Computed values

Q: What does GFN1-xTB (tight binding) give for anatase TiO2 [I41/amd]?
A: The atomic volume is 10.2 Å³/atom.
Experiment gives it a volume of 11.35 Å³/atom (298 K, diffraction).

Task: estimate the r2SCAN result for WRu2Ga [Fm-3m, No. 225].
Answer: atomic volume 14.2 Å³/atom

Task: estimate the r²SCAN+rVV10 result for Ge2As2Te5 [P-3m1, No. 164].
Answer: atomic volume 27.4 Å³/atom

Q: What does r2SCAN give for MgCdZnS3 [Cm, No. 8]?
A: The atomic volume is 22.4 Å³/atom.

Task: estimate the r2SCAN result for MgHgTe2 [P3m1, No. 156] (at p = 4 GPa).
Answer: atomic volume 31.8 Å³/atom

Q: What does r2SCAN give for Au2Cu2SnSb [I4mm] (-1% biaxial strain in the (001) plane)?
A: The atomic volume is 18.3 Å³/atom.

Task: estimate the r2SCAN result for Ag2CdGeS4 [I-4, No. 82].
Answer: atomic volume 23.1 Å³/atom

Task: estimate the HISS result for V3Ge [P4/mmm].
Answer: atomic volume 13.0 Å³/atom
As measured, V3Ge (Pm-3n) has a volume of 13.61 Å³/atom (diffraction).

Q: What does MACE-MPA-0 (machine-learned potential) give for Pb6S3Se2Te [P3m1, No. 156]?
A: The atomic volume is 36.8 Å³/atom.

Q: What does r2SCAN give for In6AlP7 [I-4m2, No. 119]?
A: The atomic volume is 24.9 Å³/atom.

Task: estimate the HSE06 result for Pt2PdB [Imma, No. 74].
Answer: atomic volume 13.5 Å³/atom

Q: What does AM05 give for Cd3SSe2 [P3m1, No. 156]?
A: The atomic volume is 27.3 Å³/atom.

Task: estimate the PBEsol result for Mg3PtPd2 [P4/mmm, No. 123].
Answer: atomic volume 15.4 Å³/atom

Task: estimate the PET-OMat-S (machine-learned potential) result for C15 NbCr2 [Fd-3m, No. 227] (ε_[001] = -1.6%, uniaxial).
Answer: atomic volume 13.9 Å³/atom
In the lab, unstrained NbCr2 (Fd-3m) shows a volume of 14.13 Å³/atom (diffraction).

Q: What does HSEsol give for Pt3Cu2 [R-3m, No. 166] (at p = 16 GPa)?
A: The atomic volume is 12.9 Å³/atom.

Q: What does SCAN+rVV10 give for WRe2S5Te [Cm, No. 8]?
A: The atomic volume is 19.4 Å³/atom.

Task: estimate the LDA result for beta-Ga2O3.
Answer: atomic volume 10.4 Å³/atom
Experimentally, Ga2O3 (C2/m) has a volume of 10.44 Å³/atom (273 K, diffraction).

Q: What does r2SCAN give for delafossite PdCoO2 (at p = 7.5 GPa)?
A: The atomic volume is 9.9 Å³/atom.

Q: What does GFN1-xTB (tight binding) give for Ge3SnC4 [Pm, No. 6]?
A: The atomic volume is 13.6 Å³/atom.

Task: estimate the MACE-MPA-0 (machine-learned potential) result for Ba2AgCu [R3m] (-1% biaxial strain in the (11-20) plane).
Answer: atomic volume 40.0 Å³/atom

Task: estimate the rVV10 result for Ta2Sn2S7Se [P3m1].
Answer: atomic volume 22.2 Å³/atom

Q: What does HSE06 give for NbVPd8 [Cmmm, No. 65]?
A: The atomic volume is 14.9 Å³/atom.

Task: estimate the HSE06 result for Mg3Pd6Ag2Au [C2/m] (+0.8% biaxial strain in the (001) plane).
Answer: atomic volume 16.2 Å³/atom

Q: What does PET-OMat-S (machine-learned potential) give for MgNiO2 [Pmmm, No. 47] (ε_[001] = -3%, uniaxial)?
A: The atomic volume is 9.4 Å³/atom.

Task: estimate the HSE06 result for cubic CeO2.
Answer: atomic volume 13.1 Å³/atom
Experiment gives CeO2 (Fm-3m) a volume of 13.19 Å³/atom (295 K, diffraction).

Q: What does PBEsol give for Ba2Lu2O5 [P4/mmm]?
A: The atomic volume is 16.8 Å³/atom.

Q: What does optB88-vdW give for V5Au [Cmmm]?
A: The atomic volume is 14.0 Å³/atom.

Q: What does PET-MAD-S 1.6 (machine-learned potential) give for K2NaLiSe2 [P-4m2, No. 115]?
A: The atomic volume is 26.8 Å³/atom.

Task: estimate the GFN1-xTB (tight binding) result for Ga3AlNAs3 [Pmm2, No. 25].
Answer: atomic volume 20.1 Å³/atom

Task: estimate the r2SCAN result for In3Ga5P2As6 [R3m, No. 160] ((0001) biaxial strain, ε = +0.8%).
Answer: atomic volume 24.5 Å³/atom

Q: What does HSE06 give for monoclinic BaBiO3 [C2/m]?
A: The atomic volume is 16.4 Å³/atom.
Experiment gives it a volume of 16.35 Å³/atom (diffraction).

Q: What does PBEsol give for Ba2AgAuO4 [C2/m, No. 12]?
A: The atomic volume is 17.5 Å³/atom.